First-principles data

Ruddlesden–Popper O₇Sr₃Ti₂
functional: r2SCANh
calculated minimum direct band gap: 3.49 eV
calculated band gap with SOC: 3.21 eV
density: 5.08 g/cm^3
E_compound − E_competing phases: -2 meV atom⁻¹
experiment: band gap 3.2 eV (layered perovskite)

Cd2ZnSe2S (Imm2)
functional: DFT (r2SCAN)
calculated minimum direct band gap: 1.26 eV

In₃O₅Rb (Pnma)
functional: r2SCANh
calculated minimum direct band gap: 2.95 eV
calculated band gap with SOC: 2.93 eV
density: 6.24 g/cm^3
E_compound − E_competing phases: -4 meV atom⁻¹

α-SrSiO3 (C2/c)
functional: hybrid DFT (HSE06)
calculated minimum direct band gap: 6.48 eV

BaC₂CdO₆ (R3̄)
functional: r2SCANh
calculated minimum direct band gap: 5.42 eV
density: 4.44 g/cm^3
E_compound − E_competing phases: 30 meV atom⁻¹

Li5Cr2V3O10 (P-1)
functional: r2SCAN+U
calculated minimum direct band gap: 1.29 eV

BiLi₇O₆ (R3)
functional: r2SCANh
calculated minimum direct band gap: 3.84 eV
density: 4.35 g/cm^3
E_compound − E_competing phases: 17 meV atom⁻¹

Ca₆OS₅ (C2/m)
functional: hybrid DFT (HSE06)
calculated minimum direct band gap: 4.08 eV
density: 2.68 g/cm^3
E_compound − E_competing phases: 86 meV atom⁻¹

LaMnNbO₆Sr (Pc)
functional: hybrid DFT (HSE06)
calculated minimum direct band gap: 3.32 eV
calculated band gap with SOC: 3.29 eV

Ag₂AsCuSe₄ (I4̄)
functional: hybrid DFT (HSE06)
calculated minimum direct band gap: 0.41 eV

FLuO₃Ti (C2/m), no spin
functional: DFT (r2SCAN)
calculated minimum direct band gap: 4.02 eV

CdCu₂S₃SnTe (Cm)
functional: hybrid DFT (HSE06)
calculated minimum direct band gap: 0.95 eV
density: 5.13 g/cm^3
E_compound − E_competing phases: 26 meV atom⁻¹

CdHgSTe (I2₁2₁2₁)
functional: r2SCAN+rVV10
calculated minimum direct band gap: 0.37 eV

In2Se3 (P-3m1)
functional: HSE06+D3
calculated minimum direct band gap: 1.17 eV
density: 6.28 g/cm^3
E_compound − E_competing phases: 11 meV atom⁻¹
experiment: In2Se3 (hexagonal): density 5.8 g/cm³ (298 K); In2Se3 (phase not stated): smallest direct gap 1.42 eV (direct)

inverse spinel zinc orthostannate (Imma)
functional: hybrid DFT (HSE06)
calculated minimum direct band gap: 2.86 eV
calculated band gap with SOC: 2.86 eV
density: 6.39 g/cm^3
E_compound − E_competing phases: 19 meV atom⁻¹
experiment: Zn2SnO4 (spinel, Fd-3m): density 6.393 g/cm³ (X-ray density)

AsNdOZn (P4/nmm)
functional: DFT (r2SCAN)
remark: 4f levels left out
calculated minimum direct band gap: 1.18 eV
experiment: optical gap 1.9 eV (roughly, at an unstated temperature, by optical measurement)

P₂Se₂Te (C2/m)
functional: hybrid DFT (HSE06)
calculated minimum direct band gap: 1.21 eV

Cd₃Se₄Zn (P4̄3m)
functional: hybrid DFT (HSE06)
calculated minimum direct band gap: 1.70 eV

Mg₃Nb₂O₈ (C2/m)
functional: hybrid DFT (HSE06)
calculated minimum direct band gap: 6.07 eV

beta-NaVO3 (Pnma)
functional: hybrid DFT (HSE06)
calculated minimum direct band gap: 4.70 eV
experiment: NaVO3 (C2/c): band gap 3.1 eV (powder, 295 K, diffuse reflectance)

GeSi₇ (P4̄3m)
functional: hybrid DFT (HSE06)
calculated minimum direct band gap: 0.96 eV
density: 2.73 g/cm^3
E_compound − E_competing phases: 6 meV atom⁻¹

CsV3O8 (P21/m)
functional: hybrid DFT (HSE06)
calculated minimum direct band gap: 3.61 eV

double perovskite Ba₂CaO₆Te
functional: hybrid DFT (HSE06)
calculated minimum direct band gap: 5.28 eV

Li2HfWO6 (R3)
functional: DFT-PBEsol
calculated minimum direct band gap: 3.24 eV
calculated band gap with SOC: 3.03 eV